Simulation summary

Calculations on Cd substituting for Ga in GaVSe4 (I-4) (12.5% Cd) with DFT (PBEsol) yield a lattice parameter along the a axis of 5.442 Å, a c of 10.19 Å, a doped-site bond distance d_avg, averaged over the 4 nearest neighbours of 2.624 Å and a change in cell volume per atom of 0.214 %.
Experiment gives TiO (C2/m) a = 5.862, b = 4.143, c = 9.342 Å (monoclinic vacancy-ordered Ti5O5, A12/m1 setting, X-ray powder diffraction, on the paper's own axes) and a density of 4.93 g/cm³ (α, monoclinic, theoretical density). With DFT (PBEsol), we obtain for alpha-titanium monoxide (No. 12) a lattice parameter along the a axis of 9.201 Å, a lattice parameter b of 4.119 Å, a c of 5.755 Å, a calculated density of 5.093 g/cc, a mean NN distance of 2.017 Å and a conventional unit-cell parameter β of 107.4 °.
Calculations on Ir substituting for Ru in marcasite-type RuAs2 (Pnnm) (1 in 8) with DFT (PBEsol) yield a lattice parameter along the a axis of 5.436 Å, a lattice parameter b of 6.166 Å, a c of 2.980 Å, a doped-site bond distance d_avg, averaged over the 6 nearest neighbours of 2.484 Å and a change in cell volume per atom of 0.421 %.
With DFT (LDA), we obtain for MgHgSe2 (P3m1) a lattice parameter along the a axis of 4.250 Å and a c of 6.852 Å.
Calculations on Al3Ag (No. 221) with DFT (PBEsol) yield a lattice parameter along the a axis of 4.034 Å, a calculated density of 4.776 g/cc, a mean NN distance of 2.852 Å and a shortest nearest-neighbor distance of 2.852 Å.
With DFT (PBE), we obtain for PbAl2HfO6 (P-3m1) a lattice parameter along the a axis of 3.491 Å, a c of 11.84 Å, a calculated density of 7.119 g/cc, a mean NN distance of 1.946 Å and a shortest nearest-neighbor distance of 1.712 Å.
With DFT (PBE), we obtain for substitutional Al in beta-tin (with 6.25% aluminum) a lattice parameter along the a axis of 5.889 Å, a c of 3.206 Å, a doped-site bond distance d_avg, averaged over the 6 nearest neighbours of 2.967 Å and a change in cell volume per atom of -2.138 %.
With DFT (PBE), we obtain for S-site N (site 3 of 3) in ordered CdS0.75Se0.25 (No. 160) (1-in-12 replacement) a lattice parameter along the a axis of 4.190 Å, a c of 41.51 Å, a doped-site bond distance d_avg, averaged over the 4 nearest neighbours of 2.217 Å and a change in cell volume per atom of -2.811 %.
With PBE+D3(BJ), we obtain for As substituting for S (next to 3 W) in MoWS4 (P-6m2) (1 in 16) a lattice parameter along the a axis of 3.168 Å, a c of 11.95 Å, a doped-site bond distance d_avg, averaged over the 3 nearest neighbours of 2.534 Å and a change in cell volume per atom of -0.221 %.
With DFT (PBEsol), we obtain for MgAl15P16 (No. 217) a lattice parameter along the a axis of 10.98 Å.
With DFT (PBEsol), we obtain for O-site N (site 1 of 6) in Mg3Al2O6 (No. 160) (with 16.7% nitrogen) a lattice parameter along the a axis of 3.142 Å, a c of 41.47 Å, a doped-site bond distance d_avg, averaged over the 4 nearest neighbours of 2.014 Å and a change in cell volume per atom of 2.256 %.
Calculations on an atomically thin sheet of In5GaSe6 with DFT (r2SCAN) yield a lattice parameter along the a axis of 3.986 Å, a lattice parameter b of 20.75 Å and a z_max − z_min of the atomic positions of 5.409 Å.
Calculations on Al-site Ga (site 3 of 4) in TiMoAl4 (No. 38) (1-in-24 replacement) with DFT (r2SCAN) yield a lattice parameter along the a axis of 3.961 Å, a lattice parameter b of 3.848 Å, a c of 12.03 Å, a doped-site bond distance d_avg, averaged over the 12 nearest neighbours of 2.809 Å and a change in cell volume per atom of -0.021 %.
Calculations on Al-site Si in AlCu (No. 187) (1-in-18 replacement) with DFT (PBE) yield a lattice parameter along the a axis of 2.782 Å, a c of 4.094 Å, a doped-site bond distance d_avg, averaged over the 12 nearest neighbours of 2.680 Å and a change in cell volume per atom of -0.175 %.
With DFT (PBE), we obtain for O-site S (site 2 of 5) in ordered Cd0.4Zn0.6O (No. 8) (1-in-15 replacement) a lattice parameter along the a axis of 11.61 Å, a lattice parameter b of 3.418 Å, a c of 8.500 Å, a doped-site bond distance d_avg, averaged over the 4 nearest neighbours of 2.400 Å and a change in cell volume per atom of 2.811 %.
Calculations on TaNbAsP (No. 7) with DFT (r2SCAN) yield a lattice parameter along the a axis of 4.803 Å, a lattice parameter b of 4.797 Å, a c of 6.258 Å, a calculated density of 9.467 g/cc, a mean NN distance of 2.557 Å and a conventional unit-cell parameter β of 112.5 °.
In the lab, PtTe (R-3m) shows a = 3.958, c = 19.819 Å (295 K, powder X-ray diffraction). With rev-vdW-DF2, we obtain for PtTe (No. 166) a lattice parameter along the a axis of 3.986 Å and a c of 20.21 Å.
With DFT (PBE), we obtain for TiNbC2 (No. 166) a lattice parameter along the a axis of 3.120 Å, a c of 15.25 Å, a calculated density of 6.382 g/cc, a mean NN distance of 2.198 Å and a shortest nearest-neighbor distance of 2.190 Å.
With DFT (PBE), we obtain for O-site N (site 2 of 4) in lithium orthosilicate (No. 2) (1-in-16 replacement) a lattice parameter along the a axis of 5.053 Å, a lattice parameter b of 5.083 Å, a c of 7.616 Å, a mean nearest-neighbor distance dNN of the dopant site of 1.739 Å and a change in cell volume per atom of 1.119 %.
When NiAs2 (rammelsbergite, Pnnm) is measured, the density is 7.1 g/cm³ (specific gravity of natural mineral, ±0.1). With DFT (PBEsol), we obtain for nickel diarsenide (No. 225) a lattice parameter along the a axis of 5.782 Å, a calculated density of 7.167 g/cc, a mean NN distance of 2.504 Å and a shortest nearest-neighbor distance of 2.504 Å.
Calculations on Sn-site Bi in CdSnS3 (No. 155) (1-in-6 replacement) with DFT (PBEsol) yield a lattice parameter along the a axis of 6.627 Å, a c of 17.61 Å, a doped-site bond distance d_avg, averaged over the 6 nearest neighbours of 2.739 Å and a change in cell volume per atom of 1.533 %.
With DFT (PBE), we obtain for Sr substituting for Sc (site 1 of 2) in Sc2AlN3 (C2/m) (25% Sr) a lattice parameter along the a axis of 9.384 Å, a lattice parameter b of 5.160 Å, a c of 6.490 Å, a doped-site bond distance d_avg, averaged over the 6 nearest neighbours of 2.592 Å and a change in cell volume per atom of 22.16 %.
Calculations on Zn substituting for Ga (site 2 of 4) in CdGa4As4Se (Cm) (1 in 12) with DFT (PBE) yield a lattice parameter along the a axis of 7.122 Å, a lattice parameter b of 4.111 Å, a c of 17.16 Å, a doped-site bond distance d_avg, averaged over the 4 nearest neighbours of 2.479 Å and a change in cell volume per atom of -0.489 %.
With DFT (r2SCAN), we obtain for C substituting for N (next to 2 Nb and 4 Ta) in Ta2NbN3 (Amm2) (1 in 15) a lattice parameter along the a axis of 2.882 Å, a lattice parameter b of 2.952 Å, a c of 15.33 Å, a doped-site bond distance d_avg, averaged over the 6 nearest neighbours of 2.229 Å and a change in cell volume per atom of 0.367 %.